Computed values

Task: estimate the PBE+D3(BJ) result for Sb₄Se₃Te₃ [P2/m].
Answer: atomic volume 29 Å³ per atom

Q: What does PBEsol give for LaFe₂BiO₆ [R32]?
A: The atomic volume is 11 Å³ per atom.

As measured, unstrained Mg (P63/mmc) has a volume of 23.79 Å³/atom (diffraction).
Q: What does PBE+D2 give for hcp Mg (+0.75% uniaxial strain along [11-20])?
A: The atomic volume is 21 Å³ per atom.

Task: estimate the PBE+D3 result for Al₂SeS [P6̄m2].
Answer: atomic volume 24 Å³ per atom

Task: estimate the SCAN result for wurtzite AlP [P6₃mc].
Answer: atomic volume 20 Å³ per atom

Task: estimate the PET-OMAD-S+D3(BJ) (machine-learned potential) result for In₃GaSe₃S [P3m1] (+0.5% biaxial strain in the (0001) plane).
Answer: atomic volume 26 Å³ per atom

Measurements on unstrained RbBr (Fm-3m) find a volume of 40.65 Å³/atom (diffraction).
Task: estimate the PBEsol+D3(BJ) result for RbBr [Pm-3m] (-2% biaxial strain in the (001) plane).
Answer: atomic volume 31 Å³ per atom

Q: What does PBE give for IrCo [R3̄m] (-0.75% biaxial strain in the (0001) plane) (remark: not the ground state)?
A: The atomic volume is 13 Å³ per atom.

As measured, unstrained Ag8SnSe6 (Pmn21) has a volume of 22.80 Å³/atom (diffraction).
Q: What does r²SCAN give for orthorhombic Ag₈SnSe₆ (-1.5% biaxial strain in the (001) plane)?
A: The atomic volume is 23 Å³ per atom.

Q: What does PBEsol give for Zn₂SeTe [R3m]?
A: The atomic volume is 25 Å³ per atom.

Task: estimate the rVV10 result for Zr₄SeTe₇ [P3m1].
Answer: atomic volume 31 Å³ per atom

In the lab, GeO2 (P42/mnm) shows a volume of 9.21 Å³/atom (diffraction).
Q: What does LDA give for GeO2 [I41/amd]?
A: The atomic volume is 10 Å³ per atom.

Task: estimate the MACE-MPA-0 (machine-learned potential) result for Mn₃FeGe₄ [R3] (at 4 GPa).
Answer: atomic volume 13 Å³ per atom

Experimentally, MgO (Fm-3m) has a volume of 9.35 Å³/atom (300 K, diffraction).
Task: estimate the PBEsol result for MgO [Fm-3m].
Answer: atomic volume 9 Å³ per atom

Q: What does SevenNet-l3i5 (machine-learned potential) give for Ga₂GeSiO₇ [Cm] (remark: doubtful: it relaxed to a cell whose proportions differ from the given one's by over 8%)?
A: The atomic volume is 11 Å³ per atom.

Task: estimate the SevenNet-0 (machine-learned potential) result for Ru₆Ir [P3̄m1].
Answer: atomic volume 14 Å³ per atom

Task: estimate the PBE result for AgCu2AuSn2 [I4mm] (at 4.5 GPa).
Answer: atomic volume 18 Å³ per atom

Q: What does MACE-MPA-0 (machine-learned potential) give for MgSnN2 [I-42d]?
A: The atomic volume is 14 Å³ per atom.

Task: estimate the PBE result for PbHg₂SSe₂ [P3̄m1].
Answer: atomic volume 25 Å³ per atom

Experimentally, unstrained SrCl2 (Fm-3m) has a volume of 28.23 Å³/atom (diffraction).
Task: estimate the PBE result for fluorite-type SrCl₂ (-2% biaxial strain in the (001) plane).
Answer: atomic volume 28 Å³ per atom

Task: estimate the PBE+D3(BJ) result for WMo₃S₈ [Imm2] (-0.5% biaxial strain in the (010) plane).
Answer: atomic volume 17 Å³ per atom

Task: estimate the SevenNet-0 (machine-learned potential) result for CdZnTe2 [P-4m2].
Answer: atomic volume 33 Å³ per atom

Q: What does CHGNet 0.3.0 (machine-learned potential) give for W₂MoSi₆ [C222] (+3% biaxial strain in the (001) plane)?
A: The atomic volume is 14 Å³ per atom.

Task: estimate the r²SCAN result for Mg₃FeB₈ [Cmmm] (+1.5% biaxial strain in the (001) plane) (remark: doubtful).
Answer: atomic volume 9 Å³ per atom

Q: What does rigid-ion Morse (force field) give for MgZnO2 [R3m] (at 6 GPa)?
A: The atomic volume is 11 Å³ per atom.

Task: estimate the MACE-MPA-0 (machine-learned potential) result for In3Al2GaO9 [P-3m1].
Answer: atomic volume 11 Å³ per atom

As measured, NiSi (Pnma) has a volume of 12.10 Å³/atom (diffraction).
Task: estimate the PET-MAD-S 1.6 (machine-learned potential) result for orthorhombic NiSi [Pnma].
Answer: atomic volume 12 Å³ per atom

As measured, MnSe (P63mc) at ambient pressure has a volume of 24.70 Å³/atom (diffraction).
Task: estimate the BLYP result for MnSe [R3̄m] (at 2 GPa).
Answer: atomic volume 20 Å³ per atom

Q: What does MACE-MPA-0 (machine-learned potential) give for NbSiO₄ [P2] (remark: doubtful: it relaxed to a cell whose proportions differ from the given one's by over 8%)?
A: The atomic volume is 18 Å³ per atom.

Experimentally, ZnTe (F-43m) has a volume of 28.22 Å³/atom (diffraction).
Task: estimate the PBEsol result for B1 ZnTe.
Answer: atomic volume 23 Å³ per atom

Q: What does PBEsol give for GeSi2N4 [Pm] (+3% biaxial strain in the (001) plane)?
A: The atomic volume is 11 Å³ per atom.

Task: estimate the PBEsol result for Al4SnO8 [C2/m] (-1.5% biaxial strain in the (001) plane).
Answer: atomic volume 10 Å³ per atom